At the r²SCAN level, orthorhombic ruthenium disulphide (RuS₂) (space group Pnnm, orthorhombic) (remark: without LO-TO splitting) shows a highest zone-center phonon frequency of 471 cm⁻¹.
According to r²SCAN, CsCl-type InRh (remark: without LO-TO splitting) has a highest zone-center phonon frequency of 175 cm⁻¹.
At the r2SCAN+rVV10 level, tetragonal Ga₂InAg₃Se₆ (space group I4̄, tetragonal) (remark: without LO-TO splitting) shows a highest zone-center phonon frequency of 255 cm⁻¹.
According to r2SCAN+rVV10, Sb4Se3 (space group R-3m) (remark: without LO-TO splitting) has a highest zone-center phonon frequency of 199 cm⁻¹.
According to r²SCAN, L21 ZnNi₂Ge (remark: without LO-TO splitting) has a highest zone-center phonon frequency of 218 cm⁻¹.
At the r²SCAN level, LaRh2P2 (space group P4/nmm) (remark: without LO-TO splitting) shows a highest zone-center phonon frequency of 362 cm⁻¹.
According to r²SCAN, alpha-silicon nitride (remark: without LO-TO splitting) has a highest zone-center phonon frequency of 1037 cm⁻¹. Experimentally, it has a highest zone-centre phonon of 1034 cm⁻¹ (powder, Raman spectroscopy at room temperature).
At the r²SCAN level, orthorhombic InAuGeSe₃ (space group Cmcm, orthorhombic) (remark: has imaginary modes; without LO-TO splitting) shows a highest zone-center phonon frequency of 224 cm⁻¹.
At the r2SCAN+rVV10 level, rock-salt strontium selenide (remark: without LO-TO splitting) shows a highest zone-center phonon frequency of 140 cm⁻¹. Experimentally, it has a zone-centre TO phonon of 141 cm⁻¹.
At the PBEsol+U level, rhombohedral IrCaBa₃O₆ (space group R3̄c, rhombohedral) (remark: without LO-TO splitting) shows a highest zone-center phonon frequency of 578 cm⁻¹.
According to r2SCAN+rVV10, orthorhombic ZnTbRbTe₃ (space group Cmcm, orthorhombic) (remark: without LO-TO splitting) has a highest zone-center phonon frequency of 188 cm⁻¹.
According to r2SCAN+U, orthorhombic TiNaF₄ (space group Pbcn, orthorhombic) (remark: without LO-TO splitting) has a highest zone-center phonon frequency of 676 cm⁻¹.
At the r2SCAN+U level, CuMnO3F (space group Imma) (remark: has imaginary modes; without LO-TO splitting) shows a highest zone-center phonon frequency of 716 cm⁻¹.
According to r²SCAN, vesignieite BaCu₃V₂O₁₀H₂ (space group C2/m, monoclinic) (remark: has imaginary modes; without LO-TO splitting) has a highest zone-center phonon frequency of 2732 cm⁻¹.
According to r²SCAN, monoclinic WSr₂O₅ (space group C2/c, monoclinic) (remark: has imaginary modes; without LO-TO splitting) has a highest zone-center phonon frequency of 881 cm⁻¹.
At the r2SCAN+U+rVV10 level, monoclinic MoSnO₂ (space group P2/c, monoclinic) (remark: without LO-TO splitting) shows a highest zone-center phonon frequency of 548 cm⁻¹.
According to r²SCAN, orthorhombic YbB₂O₄ (space group Pbcn, orthorhombic) (remark: without LO-TO splitting) has a highest zone-center phonon frequency of 1503 cm⁻¹.
At the r²SCAN level, trigonal thallium pyrovanadate (Tl₄V₂O₇) (space group P3̄m1, trigonal) (remark: without LO-TO splitting) shows a highest zone-center phonon frequency of 896 cm⁻¹.
At the r²SCAN level, monoclinic TiGa₂O₅ (space group C2/c, monoclinic) (remark: without LO-TO splitting) shows a highest zone-center phonon frequency of 769 cm⁻¹.
At the r²SCAN level, tetragonal NiCa₂N₂ (space group I4/mmm, tetragonal) (remark: without LO-TO splitting) shows a highest zone-center phonon frequency of 761 cm⁻¹.
At the r²SCAN level, trigonal IrAlLaO₆ (space group P3̄1c, trigonal) (remark: without LO-TO splitting) shows a highest zone-center phonon frequency of 748 cm⁻¹.
At the r²SCAN level, Ca11Fe2N10 (space group Cm) (remark: without LO-TO splitting) shows a highest zone-center phonon frequency of 821 cm⁻¹.
According to r²SCAN, rhombohedral calcium orthotellurate (Ca₃TeO₆) (space group R3̄, rhombohedral) (remark: without LO-TO splitting) has a highest zone-center phonon frequency of 733 cm⁻¹.
According to r2SCAN+rVV10, orthorhombic TaSr₃As₃O (space group Pnma, orthorhombic) (remark: without LO-TO splitting) has a highest zone-center phonon frequency of 677 cm⁻¹.
At the r²SCAN level, orthorhombic BaGe₆N₈ (space group Imm2, orthorhombic) (remark: without LO-TO splitting) shows a highest zone-center phonon frequency of 911 cm⁻¹.
At the r²SCAN level, rhombohedral Zr₃Ag₂OF₁₂ (space group R3̄m, rhombohedral) (remark: without LO-TO splitting) shows a highest zone-center phonon frequency of 670 cm⁻¹.
According to r²SCAN, SrCa2WN4 (space group Pmn21) (remark: without LO-TO splitting) has a highest zone-center phonon frequency of 893 cm⁻¹.
According to r2SCAN+U, NiSO4 (space group Cmcm) (remark: without LO-TO splitting) has a highest zone-center phonon frequency of 1264 cm⁻¹.
At the r2SCAN+rVV10 level, tetragonal SnBa₄Te₅ (space group I4, tetragonal) (remark: without LO-TO splitting) shows a highest zone-center phonon frequency of 119 cm⁻¹.
At the r2SCAN+rVV10 level, BaAg2SiTe3Se (space group Cm) (remark: without LO-TO splitting) shows a highest zone-center phonon frequency of 400 cm⁻¹.
According to r2SCAN+rVV10, monoclinic C₂H₉Ag₂N₂S₃Sb (space group Pc, monoclinic) (remark: without LO-TO splitting) has a highest zone-center phonon frequency of 3428 cm⁻¹.
At the r2SCAN+rVV10 level, triclinic ZnF₆ (space group P1̄, triclinic) (remark: without LO-TO splitting) shows a highest zone-center phonon frequency of 815 cm⁻¹.